DFT results

AgBC4N4 (space group P-43m) (+0.8% biaxial strain in the (001) plane) was studied in DFT (LDA), where its calculated VBM–CBM gap equals 4.26 eV.
Within DFT (r2SCAN), TaZnTl2 (space group P4/mmm) is found to have a formation energy of 0.60 eV atom⁻¹.
In2Ga3As5 (space group Imm2) (+3% biaxial strain in the (001) plane) was studied in hybrid DFT (HSE06), where its calculated VBM–CBM gap equals 0.44 eV. As measured, Ga0.6In0.4As (alloy, F-43m) has a band gap of 0.9 eV (polycrystal, direct, n-type, extrapolated to 0 K, optical absorption).
Fe2Co2Pd3 (space group R3m) (+1.6% biaxial strain in the (0001) plane) was studied in DFT (r2SCAN), where its electronic density of states near the Fermi level (within about 0.2 eV) equals 0.587 states/eV per atom, its spin polarisation near the Fermi level equals -50.56 %, its maximum local spin moment equals 3.200 μB, its elastic strain energy equals 6.185 meV atom⁻¹ and its mean in-plane stress σ∥ (positive = tensile) equals 4.598 GPa.
In2Ga2AsSb3 (space group P3m1) was studied in DFT (PBEsol), where its formation energy equals -0.07 eV atom⁻¹.
Mg2Cu4SiGeS6Se2 (space group Cm) was studied in hybrid DFT (HSE06), where its calculated VBM–CBM gap equals 2.07 eV.
Within MACE-MPA-0 (machine-learned potential), YScOS2 (space group P4/nmm) is found to have a c44 of 28.12 GPa, a Hill-averaged Poisson ratio of 0.293, an isotropic aggregate VP of 6.104 km s⁻¹, a shear sound speed (polycrystalline) of 3.300 km s⁻¹ and a θD^el of 409.8 K.
Na3Ag3As2 (space group R-3m) (on the lattice of Na3Ag3Sb2) was studied in DFT (PBEsol), where its median optical transition energy equals 2.177 eV.
Within DFT (PBEsol), AgSbF4 (space group P4/mmm) is found to have an extinction coefficient at 193 nm of 0.728.
Within SG4, CsHBr2 (space group I4/mcm) is found to have a low-frequency dielectric constant of 7.6.
Au2HgSiSe3Te (space group Cm) was studied in rMS-RPBEl (remark: doubtful: it includes the strain energy of another functional's geometry), where its formation energy equals -0.06 eV atom⁻¹.
Within DFT (PBEsol), SrCuMnGe2 (space group F222) (F222 order) (remark: not the ground state) is found to have a volume per atom of 18.4 Å3/atom.
InAl6P2As5 (space group Imm2) was studied in PET-OMAD-S (machine-learned potential), where its θD^el equals 362.6 K.
bcc Ta (+2.25% shear strain between [001] and [110]) was studied in hybrid DFT (HSE06), where its calculated VBM–CBM gap equals 0.00 eV. Measurements on unstrained Ta (Im-3m) find a band gap of 0 eV (a metal, no gap).
Sc4PAsBi2 (space group P2/m) was studied in WC, where its electronic density of states near the Fermi level (within about 0.2 eV) equals 0.278 states/eV per atom.
Within DFT (PBEsol), Sc2CuInO5 (space group P3m1) (at 3 GPa) is found to have a volume per atom of 11.7 Å3/atom.
BaPbSn2O6 (space group P4/mmm) was studied in MACE-MPA-0 (machine-learned potential), where its lowest ω_opt(Γ) (< 0 if imaginary) equals -95.11 cm-1.
V4C2AsSe (space group P-6m2) was studied in MACE-MPA-0 (machine-learned potential), where its c44 equals 108.8 GPa, its Hill-averaged Poisson ratio equals 0.247, its isotropic aggregate VP equals 6.529 km s⁻¹, its shear sound speed (polycrystalline) equals 3.785 km s⁻¹ and its θD^el equals 548.8 K.
Within DFT (r2SCAN), MnFe6Co (space group Pmm2) is found to have a density of 7.811 g/cm^3, a mean nearest-neighbour (NN) spacing of 2.454 angstrom, a lattice parameter a of 2.870 angstrom, a b lattice parameter of 4.083 angstrom, a c-axis lattice parameter of 8.145 angstrom and a mean distance d_avg of the 8 nearest atoms from the Co site of 2.468 angstrom.
Within DFT (r2SCAN), TaRu (space group P4/mmm) (at 4 GPa) is found to have a volume per atom of 15.6 Å3/atom. Experimentally, TaRu (P4/mmm) at ambient pressure has a volume of 15.37 Å³/atom (diffraction).
Ba2NiLi3Si2 (space group P3m1) was studied in optB86b-vdW, where its electronic density of states near the Fermi level (within about 0.2 eV) equals 0.461 states/eV per atom.
Be4ZnSe5 (space group I-4m2) was studied in mBEEF, where its direction-averaged hole mass mh (harmonic mean) equals 0.441 m_e.
In2AlGaS4 (space group C2) (at 6 GPa) was studied in DFT (r2SCAN) (remark: doubtful: the cell's symmetry or starting geometry may have kept it from a lower structure), where its volume per atom equals 20.5 Å3/atom.
Within r²SCAN+rVV10, Hf4VS8Te2 (space group P3m1) is found to have a volume per atom of 23.2 Å3/atom.